DFT results

According to r2SCAN+rVV10, La4Gd2Pb2C [I4/mmm] has a calculated E_gap of 0.00 eV.
According to r2SCANh, Sr₂CaMoO₆ [P2₁/c] has a calculated E_gap of 3.62 eV. Measurements on Sr2CaMoO6 (P21/c) find an optical gap of 2.7 eV (at room temperature, from the onset of optical absorption).
At the HSE06 hybrid DFT level, La₂SnCl₂ [P3̄m1] shows a calculated E_gap of 0.66 eV.
At the DD-r2SCANH with spin-orbit coupling level, Ba₂SrPb₂O₇ [Cc] shows a calculated E_gap of 1.99 eV.
At the HSE06 hybrid DFT level, Na₂MgSn [P6₃/mmc] shows a calculated E_gap of 0.27 eV.
According to HSE06 hybrid DFT, ordered BSe₀.₅S₀.₅ [P2/m] has a calculated E_gap of 2.73 eV.
According to HSE06 hybrid DFT, monoclinic lanthanum orthoniobate has a calculated E_gap of 5.36 eV. In experiments on LaNbO4 (C2/c), the optical gap is 4.35 eV (from a fit that allows for excitons, at an unstated temperature, by diffuse reflectance, on a powder).
At the HSE06 hybrid DFT level, TlGaF₄ [P4/mbm] shows a calculated E_gap of 5.43 eV.
According to r2SCAN+rVV10, disodium tetrachloropalladate (Na₂PdCl₄) [P4/mmm] has a calculated E_gap of 1.18 eV.
At the HSE06 hybrid DFT level, Li₃TaS₄ [Pmn2₁] shows a calculated E_gap of 3.92 eV.
At the HSE06 hybrid DFT level, rubidium polyphosphate (RbPO₃) [R3m] shows a calculated E_gap of 6.53 eV.
At the HSE06 hybrid DFT level, CsNaCd₂S₃ [R3m] shows a calculated E_gap of 2.14 eV.
At the r2SCAN meta-GGA level, La₂YGe₆ [Amm2] shows a calculated E_gap of 0.00 eV.
At the r2SCAN meta-GGA level, Sc₃Pd₃BeSi₂ [P6̄2m] shows a calculated E_gap of 0.00 eV.
According to r2SCAN+rVV10, Sb₂Se₂S [Pnma] has a calculated E_gap of 1.23 eV. Experiment gives Sb2Se2S (alloy, Pnma) a band gap of 1.25 eV (nanostructure, optical absorption).
At the r2SCAN meta-GGA level, Na2TlGdO4 [Fmmm] shows a calculated E_gap of 1.25 eV.
According to HSE06 hybrid DFT, Cs₂GeXeF₆ [I4/mmm] has a calculated E_gap of 7.81 eV.
At the r2SCAN meta-GGA level, ScRuZn₂ [Fm3̄m] shows a calculated E_gap of 0.00 eV.
At the r2SCAN+U level, FeZrBr6 [C2/c] shows a calculated E_gap of 2.64 eV.
According to HSE06 hybrid DFT, KMn2InTe4 [I-42m] has a calculated E_gap of 2.31 eV.
At the HSE06 hybrid DFT level, NaYBe₄N₄ [I4/mcm] shows a calculated E_gap of 3.41 eV.
According to r2SCAN+U, MnTi₂GeO₆ [R3] has a calculated E_gap of 1.66 eV.
According to HSE06 hybrid DFT, PtGeTe₃ [R3m] has a calculated E_gap of 0.00 eV.
At the HSE06 hybrid DFT level, Bi₂HfTeO₇ [P1] shows a calculated E_gap of 3.67 eV.